First-principles data

Vashishta (force field) predicts that SiO2 (Ama2, #40) (under an applied pressure of 8 GPa) has a V/N of 11.9 Å^3/atom. Experimentally, SiO2 (P3221) at ambient pressure has a volume of 12.54 Å³/atom (diffraction). PBEsol predicts that Pd2Pt4Ge3 (Amm2, #38) (+2% [010] uniaxial strain) has a V/N of 15.1 Å^3/atom. HSEsol predicts that Hg2ZnTe3 (I4/mmm) has a V/N of 25.6 Å^3/atom. PBEsol gives Ti2Ru2CoCuAl2 (P-4m2, #115) (P-4m2 site ordering, fraction of unlike pairs = 67%) a V/N of 13.2 Å^3/atom. r²SCAN+D3(BJ) predicts that C5H5N3O (P-1, #2) (under an applied pressure of 2 GPa) has a V/N of 8.4 Å^3/atom. In experiments on C5H5N3O (P-1) at ambient pressure, the volume is 9.55 Å³/atom (10 K, diffraction). r²SCAN+D3(BJ)-ATM predicts that NbSn2Se2S4 (C2/m) (-0.75% biaxial strain in the (001) plane) has a V/N of 23.4 Å^3/atom. r²SCAN+rVV10 gives SnSTe (Aem2, #39) a V/N of 27.9 Å^3/atom. r²SCAN+rVV10 predicts that C8H6O2 (P21/c) has a V/N of 9.7 Å^3/atom. r²SCAN predicts that CaFeOS (Cmc2_1, #36) has a V/N of 17.1 Å^3/atom. In the lab, CaFeOS (P63mc) shows a volume of 17.29 Å³/atom (293 K, diffraction). PBEsol gives TaTi3V6W2 (R-3m, #166) (R-3m site ordering, fraction of unlike pairs = 50%) a V/N of 15.0 Å^3/atom. PBEsol gives KDyO2 (R-3m, #166) a V/N of 15.8 Å^3/atom. r²SCAN gives Mg3Nb2Se8 (C2/m, #12) a V/N of 25.6 Å^3/atom. r²SCAN+D3(BJ) predicts that BiBr3 (R-3) has a V/N of 35.6 Å^3/atom. As measured, BiBr3 (C2/m) has a volume of 36.37 Å³/atom (diffraction). r²SCAN predicts that Rh4Ir2In2BC (I4/mmm, #139) has a V/N of 13.9 Å^3/atom. EAM (force field) predicts that Ti3Cu4 (I4/mmm, #139) (-0.75% [110] uniaxial strain) (remark: doubtful: it relaxed to a cell whose proportions differ from the given one's by over 8%) has a V/N of 14.4 Å^3/atom. As measured, unstrained Ti3Cu4 (I4/mmm) has a volume of 13.86 Å³/atom (diffraction). r²SCAN predicts that η-AuSn4 (Ccce, #68) (orthorhombic Ccce starting geometry) has a V/N of 25.5 Å^3/atom. Measurements on AuSn4 (Aea2) find a volume of 24.84 Å³/atom (diffraction). r²SCAN+D3(BJ) gives C5H13Cl3N2Zn (P21) (at 4 GPa) a V/N of 9.1 Å^3/atom. In experiments on C5H13Cl3N2Zn (P21) at ambient pressure, the volume is 11.21 Å³/atom (293 K, diffraction). PET-OMAD-S (machine-learned potential) gives La2Pd4GaAl3 (P-4m2, #115) (-1.2% [001] uniaxial strain) a V/N of 19.2 Å^3/atom. r²SCAN+SOC gives Sr4CaZn (P4/mmm) (-3.6% biaxial strain in the (001) plane) a V/N of 42.5 Å^3/atom. r²SCAN gives NdPd2Sn2 (I4/mmm, #139) (-3% [100] uniaxial strain) (remark: doubtful: the cells may be in different spin or electronic states, so their differences needn't come from the stated change) a V/N of 22.8 Å^3/atom. PET-OMat-S (machine-learned potential) predicts that In5GaNAs5 (Cm, #8) has a V/N of 26.0 Å^3/atom. PET-OMat-S (machine-learned potential) predicts that ReNiSn (P-42m) has a V/N of 17.1 Å^3/atom. PBE+U gives Eu3Fe2O5 (C2/m) a V/N of 14.9 Å^3/atom. PBEsol gives KGaBr6 (P1) a V/N of 36.5 Å^3/atom.